We ran DFT (PBE) on a two-dimensional (2D) nanosheet of hafnium zirconium niobium selenide (HfZrNbSe6) (both in-plane lattice constants changed by +0.75%) (remark: doubtful) and found that its D(E) averaged from about 0.2 eV below to about 0.2 eV above EF is 0.526 states/eV per atom.

When ordered Sc0.6In0.4N (I4/mmm, #139) (uniaxially strained by +1.5% along [001]) is calculated with DFT (PBE), the atomic volume is 12.3 Å^3/atom.

We ran DFT (PBE) on ZrSn3S8 (R-3m) and found that its atomic volume is 24.5 Å^3/atom.

We ran DFT (PBE) on nickel gallium germanide (Ni2GaGe4) (P4/mbm, #127) and found that its highest spin magnetic moment among all atomic sites is 0.000 μB.

We ran PBE+D3(BJ) on tin zinc oxide (Sn2ZnO3) (Cmm2, #35) and found that its CBM effective mass is 0.50 m₀.

When HfGeO4 (Cmmm, #65) (-1% (001) biaxial strain) is calculated with DFT-LDA, the longest O bond length in the first coordination shell is 2.052 Å and the lattice strain perpendicular to the (001) planes is 0.685 %.

We ran RPBE+D3 on ordered GaTe0.25Se0.75 (P3m1, #156) (-1% (0001) biaxial strain) and found that its strain-induced change in total energy is 1.782 meV/atom and its avg. in-plane stress (+ = tension) is -1.030 GPa.

We ran r2SCAN+SOC on B2 IrAl (Pm-3m) and found that its ΔHf is -1.04 eV/atom. In experiments on it, the formation enthalpy is -185 kJ/mol (give or take 0.018, by direct synthesis calorimetry).